Calculated properties

According to PBEsol+DMFT at 600 K, AlCr(BO$_3$)$_2$ in R-3 (double counting: following, kelvin: 600) has a DMFT average long-lived local moment per Cr atom of 3.0 μB. According to r2SCAN meta-GGA, NaTaSe$_2$ in P6$_3$/mmc has an incompressibility of 72 GPa. At the HSEsol level, K$_2$AgTaS$_4$ in Fddd shows a calculated band gap E$_g$ of 3.40 eV. According to r²SCAN+rVV10, caesium cadmium triiodide in R-3m has a magnetization M of 0.00 Bohr magnetons per atom. According to r²SCAN+U, KNa2MnF6 in P-3 (remark: the magnetic order is undecided) has a magnetization M of 0.40 Bohr magnetons per atom. At the r²SCAN+U level, ZnFeOF$_3$ in Cc shows a density of 4.75 g/cc and a formation energy with respect to competing phases of 19 meV/atom. At the r²SCAN+rVV10 level, Rb$_2$Mn$_3$SnAs$_4$ in Cm shows a ΔE$_f$ of -0.54 eV per atom. According to PBE0, HfZr2Si3O12 in Fddd has a density of 5.42 g/cc. At the HSE06 hybrid DFT level, SrBeC$_4$ in R32 shows a calculated lowest direct bandgap of 4.67 eV. At the r2SCAN meta-GGA level, InPaF$_6$ in Cmme shows a magnetization M of 0.00 Bohr magnetons per atom. At the r2SCAN meta-GGA level, BeWN$_2$ in R3m shows a ΔE$_f$ of -0.91 eV per atom. At the HSE06 hybrid DFT level, NaCrO4 in Cmcm shows a calculated lowest direct bandgap of 2.11 eV. At the HSE06 hybrid DFT level, NaLaO2 in C2/c shows a calculated lowest direct bandgap of 5.18 eV. At the r2SCAN meta-GGA level, RbSrBi in P6$_3$/mmc shows a mean atomic volume of 39.0 Å³/atom. At the r2SCAN meta-GGA level, La5V3N10 in P4mm shows a ΔE$_f$ of -1.44 eV per atom. According to r²SCAN+rVV10, AgCd$_2$GaS$_4$ in Pmn2$_1$ has a ΔE$_f$ of -0.70 eV per atom. At the HSE06 hybrid DFT level, Rb2FeF6 in I4/mmm shows a calculated lowest direct bandgap of 4.01 eV and a density of 3.56 g/cc. According to HSE06 hybrid DFT, K$_2$V$_2$HCl$_5$ in Amm2 has a calculated lowest direct bandgap of 4.32 eV. At the DFT (PBE) level, Ta$_6$OsSi$_2$ in C2/c shows a density of 14.62 g/cc, a formation energy with respect to competing phases of 73 meV/atom, a cohesive energy (E$_{coh}$) of 7.80 eV per atom and a total density of states (TDOS) at E$_F$ of 0.77 per eV per atom. According to PBE+U, SrCoF$_6$ in R-3m has a density of 4.18 g/cc. According to r²SCAN+U, LaCrSbO6 in P2/c has a calculated lowest direct bandgap of 0.97 eV. According to r2SCAN meta-GGA, Ho4OsCu3 in Pm (remark: 4f moments left out) has a magnetization M of 0.00 Bohr magnetons per atom. According to r²SCAN+rVV10, Dy3SnC in Pm-3m (remark: 4f levels left out) has a calculated band gap E$_g$ of 0.00 eV. At the r2SCAN meta-GGA level, SrSiN$_2$ in P2$_1$2$_1$2$_1$ shows a ΔE$_f$ of -1.36 eV per atom. According to r2SCAN meta-GGA, LaBC5 in C2221 has a mean atomic volume of 11.6 Å³/atom. At the r²SCAN+rVV10 level, Na2AgBi in Cmcm shows an elastic shear modulus of 15.3 GPa and a Young's modulus (Y) of 38.2 GPa. At the a study of an altermagnet's splitting in HSE06 (with r²SCAN's k-mesh correction) level, NaSrCu2F7 in C2/c (remark: from a coarse k-mesh) shows a HSE06 mean altermagnetic band splitting of 0.059 eV. According to DFT (PBE), NpRh$_2$Si$_2$ in I4/mmm has a maximum on-site magnetic moment of 3.54 μB, a μ$_{0M}$ of 0.00 T, an abs(P(E$_F$)) of 0.0 % and a FM stabilisation energy against the most favourable competing order of -20 meV per magnetic atom. At the r2SCAN meta-GGA level, SrPd2Au3 in P6/mmm shows a density of 12.25 g/cc, a formation energy with respect to competing phases of -5 meV/atom, a cohesive energy (E$_{coh}$) of 3.92 eV per atom and a total density of states (TDOS) at E$_F$ of 0.26 per eV per atom. At the r²SCAN+rVV10 level, KCoO2 in P41212 shows a mean atomic volume of 14.9 Å³/atom. As measured, KCoO2 (P4/nmm) has a volume of 14.36 Å³/atom (diffraction). At the r2SCAN meta-GGA level, BeGaAsTe in Pca2$_1$ shows a density of 5.15 g/cc, a formation energy with respect to competing phases of 19 meV/atom and a cohesive energy (E$_{coh}$) of 3.38 eV per atom. At the r2SCAN meta-GGA level, PrMgPb6 in Fm-3m (remark: 4f levels left out) shows a calculated band gap E$_g$ of 0.00 eV.